Computed values

Mn2BaNAs [I4mm, no. 107] | HSE06 (remark: doubtful: it relaxed to a cell whose proportions differ from the given one's by over 8%) | V/N 21.9 Å³ per atom
GeSi2N4 [Fd-3m, no. 227], pressure: 2.5 GPa | PBEsol | V/N 8.7 Å³ per atom
B2 CuPd | HSE06 | V/N 13.5 Å³ per atom [experimental value: volume 13.34 Å³/atom (diffraction)]
PdTa [P4/nmm, no. 129], under biaxial strain of -3% in the (001) plane | HISS | V/N 15.9 Å³ per atom
HgF [I4/mmm, no. 139], pressure: 8 GPa | HSE06+D3 | V/N 16.2 Å³ per atom [experimental value: HgF (I4/mmm) at ambient pressure: volume 18.25 Å³/atom (diffraction)]
PtNiCuAl3 [P4mm] | rev-vdW-DF2 | V/N 13.2 Å³ per atom
Au5Mn [Cmmm, no. 65] | PBEsol | V/N 16.6 Å³ per atom
W2MoS6 [Cm], -1.2% biaxial strain in the (001) plane | rVV10 | V/N 18.2 Å³ per atom
Pb2AlTaO6 [Fm-3m], -2% biaxial strain in the (001) plane | HSE06 | V/N 11.8 Å³ per atom
RbLi2As [R3m] | WC | V/N 27.1 Å³ per atom
Y3ZnAl3Si2 [P-62m] | r²SCAN | V/N 19.5 Å³ per atom
ordered Mg0.5Zn0.5BeSe2 [P-42m, no. 111] | r²SCAN+D3(BJ)-ATM | V/N 20.4 Å³ per atom
zincblende ZnSe [F-43m, no. 216], -0.5% strain applied along the [110] axis | SCAN | V/N 22.3 Å³ per atom [experimental value: unstrained ZnSe (F-43m): volume 22.76 Å³/atom (diffraction)]
rocksalt AlP | LDA | V/N 15.7 Å³ per atom
SnS [P3m1, no. 156], under biaxial strain of +1.5% in the (0001) plane | r²SCAN+rVV10 | V/N 28.0 Å³ per atom [experimental value: unstrained SnS (Pnma): volume 24.54 Å³/atom (diffraction)]
YLaSiSe [R3m, no. 160] | r²SCAN | V/N 27.4 Å³ per atom
In6P3AsSb2 [P3m1] | HSE06 | V/N 29.1 Å³ per atom
Mo5Nb2Ta [I4/mmm, no. 139] | r²SCAN | V/N 16.4 Å³ per atom
BaMgIn3 [I-4m2], -0.5% biaxial strain in the (001) plane | r²SCAN+D3(BJ)-ATM+SOC | V/N 28.8 Å³ per atom
PbHgAu2Te4 [I-42m, no. 121] | PBEsol | V/N 33.4 Å³ per atom
Zn2PdBaSi [I4mm, no. 107] | HSE06 | V/N 21.0 Å³ per atom
TiF [R-3m, no. 166], pressure: 6 GPa | rVV10 | V/N 12.5 Å³ per atom
PdNbTa [P4/nmm, no. 129] | r²SCAN | V/N 16.9 Å³ per atom
NiRh2CoLa2 [C2/m, no. 12] | HSE06 | V/N 17.1 Å³ per atom